DFT results

r2SCAN+rVV10 predicts that HfSnS4 (P2/m) has a calculated energy gap of 0.32 eV. DFT (PBEsol) gives PtPdSe2S2 (P21/c) (remark: without LO-TO splitting) a highest phonon wavenumber at q = 0 (without LO–TO splitting) of 415 1/cm. DFT (PBEsol) gives hcp Ru (P63/mmc) an atomic volume of 13.3 A^3/atom. Experimentally, it has a volume of 13.55 Å³/atom (diffraction). DFT (LDA) predicts that the (110) surface of TiSnS4 (Imma) (7.6 Å film) has a VBM depth below vacuum of 6.04 eV. DFT (LDA) gives a (001)-oriented TaGaAs surface (C2) (film 11.3 angstroms in thickness) (remark: doubtful: it includes the strain energy of another functional's geometry) an E_surf of 1.93 J m⁻². DFT (PBE) predicts that a (11-20)-oriented Nb2C surface (P-3m1) (film 4.7 angstroms in thickness) has an E_surf of 2.93 J m⁻². DFT (r2SCAN) gives a 2D sheet of GeSSe (remark: doubtful) an electron affinity χ of 5.97 eV. DFT (PBE) gives the (110) surface of NbO (Pm-3m) (4.0 Å film) a density of states within about 0.2 eV of the Fermi energy of 0.831 states/eV per atom. DFT (PBE) predicts that the (110) surface of Ti2MoAl (Fm-3m) (8.9 Å film) has a density of states within about 0.2 eV of the Fermi energy of 1.030 states/eV per atom. DFT (PBE) gives a neutral Al-on-Ru antisite in Ru2RhNiAl4 (R-3m) (32-atom cell) a density of states within about 0.4 eV of the Fermi energy of 0.306 states/eV per atom. rev-vdW-DF2 gives ZrCl4 (P2/c) a calculated energy gap of 3.53 eV. DFT (PBEsol) gives a (001)-oriented GeSb surface (Fm-3m) (film 14.3 angstroms in thickness) an average distance from each atom to its closest neighbor of 2.772 Å, a film thickness (nucleus to nucleus) of 11.38 Å and a shortest interatomic distance of 2.726 Å. SevenNet-l3i5 (machine-learned potential) gives a (100)-oriented NbAs2 surface (C2/m) (film 8.1 angstroms in thickness) an E_surf of 1.15 J m⁻². DFT (PBE) gives a zirconium-for-aluminum substitution (Zr_Al) (4-fold site) in θ-Al2O3 (sublattice concentration 1/12) (remark: doubtful) a max. atomic spin moment m_s of 0.579 μB. DFT (PBEsol) gives a silicon-for-nitrogen substitution (Si_N) in wurtzite BN (sublattice concentration 1/18) a calculated largest spacing between adjacent energy levels near the Fermi level of 2.953 eV and a calculated energy gap between occupied and unoccupied states of 0.000 eV. Experimentally, undoped BN (hexagonal, P63/mmc) has a band gap of 6.0 eV (direct). LAK gives O substituting for C (next to 6 Ta) in Ta3Hf2C5 (I4/mmm) (20% O) a density of states within about 0.4 eV of the Fermi energy of 0.380 states/eV per atom. DFT (PBEsol) predicts that a (111)-oriented GdPd3 surface (Pm-3m) (film 9.4 angstroms in thickness) has a workfunction of 4.07 eV. vdW-DF gives a vanadium-for-tungsten substitution in cubic Na2WO4 (sublattice concentration 1/4) a calculated largest spacing between adjacent energy levels near the Fermi level of 3.824 eV and a calculated energy gap between occupied and unoccupied states of 0.000 eV. hybrid DFT (HSE06) gives CrPSe4 (C2/m) a magnetic moment of 0.50 μB per atom. r2SCAN+SOC gives ordered Hf0.5Ti0.5Si (Pmc21) (remark: doubtful: it includes the strain energy of another functional's geometry) a formation enthalpy of -0.80 eV/atom. PET-OMat-S (machine-learned potential) predicts that a neutral vacant boron site (Vac_B) (site 3 of 4) in AlB4P5 (Cm) (30-atom host supercell, chemical potentials taken from the elemental phases) has a defect formation enthalpy ΔH_f of 3.04 eV. SCAN predicts that NaLiSe (F-43m) has a reciprocal of the direction-averaged inverse hole effective mass of 0.780 m_e. DFT (r2SCAN) predicts that the (100) surface of Co2Al3 (C2/m) (14.8 Å film) (remark: doubtful: the cells may differ in a second way, such as a distortion that only some of them made, so their differences needn't come from the stated change) has a workfunction of 3.84 eV. PBE+D3(BJ) gives AuTl2 (I4/mcm) a density of states within about 0.4 eV of the Fermi energy of 0.436 states/eV per atom. DFT (PBE) predicts that a (111)-oriented Tl2WCl6 surface (Fm-3m) (film 17.4 angstroms in thickness) has a density of states within about 0.2 eV of the Fermi energy of 1.250 states/eV per atom. DFT (PBEsol) gives MnNiTe2 (P-3m1) a density of states within about 0.2 eV of the Fermi energy of 0.608 states/eV per atom, a ⟨v_F⟩ of 4.162 10⁵ m/s, a spin polarization near E_F of 3.71 % and a max. atomic spin moment m_s of 3.204 μB. DFT (PBEsol) gives a (110)-oriented InTiF4 surface (P-43m) (film 7.2 angstroms in thickness) a VBM depth below vacuum of 3.01 eV. DFT (LDA) predicts that FeCoNi (Imm2) has an atomic volume of 10.2 A^3/atom. DFT (PBE) predicts that Hf substituting for Nb in TaNb3N4 (P-6m2) (1 in 9) (remark: doubtful) has a density of states within about 0.4 eV of the Fermi energy of 0.201 states/eV per atom. DFT (PBEsol) predicts that RuIrSi2 (P4/mmm) has a formation enthalpy of -0.52 eV/atom. revPBE predicts that Zn2SO (P4/mmm) has a bulk modulus B of 108 GPa. MACE-MPA-0 (machine-learned potential) predicts that a (110)-oriented Ru2Cu3Al5 surface (C2/m) (film 4.0 angstroms in thickness) has an E_surf of 1.71 J m⁻².